DFT results

compound & space group & system & theory & remark & result & expt. \\
\hline
tetragonal BaCoPtP2 & I-4m2 & - & PBEsol & - & average volume per atom 18.7 A^3/atom & - \\
rhombohedral Ca3Lu4O9 & R32 & - & PBEsol & - & directionally averaged hole effective mass (harmonic mean) 1.023 m_0; G_VRH 56.42 GPa; Hill-averaged Young's modulus 148.2 GPa; C11 223.9 GPa; C12 111.1 GPa & - \\
ScAlTa2O8 & Imm2 & - & PBEsol & - & polycrystalline transverse sound velocity 3.883 km s⁻¹; θD from elastic constants 579.0 K & - \\
orthorhombic Cd4SeTe3 & Pmm2 & - & LDA+U & - & calculated min. direct gap 0.439 eV & - \\
LiAgO2 & C2/c & - & r²SCAN & - & average volume per atom 11.6 A^3/atom & - \\
perovskite Ni3MgC & - & - & WC & - & DOS near EF (about ±0.4 eV) 0.726 states/eV per atom & - \\
AlScZr2 & P4mm & - & PBEsol & - & formation energy per atom -0.22 eV atom⁻¹ & - \\
TaAsO5 & P4/n & - & PBEsol & doubtful: two programs disagree under PBEsol & directionally averaged hole effective mass (harmonic mean) 3.134 m_0; C33 187.5 GPa & - \\
cubic Ba2MnTeO6 & Fm-3m & (001) plane strained biaxially by -0.75% & PBE0 & not the ground state & total magnetic moment per atom 0.50 μB/atom & - \\
cubic Pt7Mg & Fm-3m & - & r²SCAN & - & mass density 18.97 g/cc; average distance from each atom to its closest neighbor 2.781 Å; a-axis lattice constant 7.866 Å; average distance from the Mg site to its 12 nearest neighbors 2.781 Å & a = 7.824 Å (cubic) \\
HgScAu2Si2 & P-6m2 & - & PBEsol & - & C33 127.4 GPa; C44 35.51 GPa; Poisson's ratio (Voigt–Reuss–Hill average) 0.333; polycrystalline P-wave velocity 3.897 km s⁻¹; polycrystalline transverse sound velocity 1.951 km s⁻¹; θD from elastic constants 249.2 K & - \\
tetragonal RbCuS & I4/mmm & - & HSE06 & - & calculated min. direct gap 2.912 eV; directionally averaged hole effective mass (harmonic mean) 1.380 m_0 & - \\
tetragonal MgCd2Zn2Se5 & I-4m2 & - & HSE06 & - & calculated energy gap 2.02 eV & - \\
tetragonal CuAgMnSbS4 & I-4 & - & MACE-MPA-0 (machine-learned potential) & - & formation energy per atom -0.27 eV atom⁻¹ & - \\
wolframite indium tantalate & P2/c & [100], [010] shear strain component = +4.5% & PBEsol & - & lowest zone-center optical phonon frequency (negative if imaginary) 104.0 1/cm; average ε∞ 4.939; long-wavelength refractive index n∞ averaged over polarisation directions 2.222 & - \\
Ba2InO3Br & P4/nmm & -1% biaxial strain in the (001) plane & r²SCAN & - & lowest zone-center optical phonon frequency (negative if imaginary) 38.06 1/cm; average ε∞ 3.955; long-wavelength refractive index n∞ averaged over polarisation directions 1.989; birefringence Δn (ne − no) -0.011 & - \\
Rb2MgO2 & Ibam & - & r2SCANh & - & calculated energy gap 3.98 eV & - \\
tetragonal Zn3TiRh4 & P4/mmm & - & r²SCAN & - & formation energy per atom -0.68 eV atom⁻¹ & - \\
Heusler VNi2Ga & - & - & PET-OMAD-S (machine-learned potential) & - & average volume per atom 11.7 A^3/atom & volume = 12.23 Å³/atom (diffraction) \\
rhombohedral NiRhF6 & R-3 & (0001) plane strained biaxially by -1.2% & HSE06 & - & calculated energy gap 2.00 eV & - \\
SrMgAg2Zn2 & P-3m1 & - & r²SCAN & - & DOS near EF (about ±0.2 eV) 0.399 states/eV per atom; Drude ħω_p (rms average over x, y and z) 6.043 eV; unscreened plasma energy in the basal plane 6.849 eV; intraband plasma frequency ωp (E ∥ c) 3.965 eV; directionally averaged resistivity–mean free path product 12.30 10⁻¹⁶ Ω m²; ρλ perpendicular to the c-axis 9.875 10⁻¹⁶ Ω m² & - \\
tetragonal Ga2GeSe & I-42d & under an applied pressure of 4 GPa & TASK & - & calculated energy gap 1.77 eV & - \\
cubic AgSnSb & F-43m & +2.25% [001] uniaxial strain, lateral dimensions fixed & r²SCAN & - & E(ε) − E(0) 3.517 meV per atom; uniaxial stress (tension positive) 1.850 GPa & - \\
Hf4Fe & I4/m & at 6 GPa & MACE-MPA-0 (machine-learned potential) & without LO-TO splitting & highest optical phonon frequency at Γ 160 1/cm & - \\
Co2SnSi2 & P-3m1 & on the lattice of Co2AlSi2 & r²SCAN & - & calculated energy gap 0.00 eV & - \\
MoRu5Al4 & P4/mmm & - & vdW-DF3-opt2 & - & DOS near EF (about ±0.2 eV) 0.756 states/eV per atom & - \\
trigonal Nb3Se2Te4 & P3m1 & - & rVV10 & - & formation energy per atom -0.48 eV atom⁻¹ & - \\
rhombohedral InGa4P2As3 & R3m & - & PBEsol & without LO-TO splitting & highest optical phonon frequency at Γ 366 1/cm & - \\
rhombohedral SrZnNBr & R-3m & - & WC & doubtful: it includes the strain energy of another functional's geometry & formation energy per atom -0.77 eV atom⁻¹ & - \\
hexagonal MgTi5 & P-6m2 & under an applied pressure of 10 GPa & LDA & - & average volume per atom 15.6 A^3/atom & - \\
rhombohedral LaNiO3 & - & - & r2SCAN+rVV10 & - & formation energy per atom -2.56 eV atom⁻¹ & - \\
tetragonal NbCu2Zn3 & P4/mmm & - & PBEsol & - & B0 147 GPa & - \\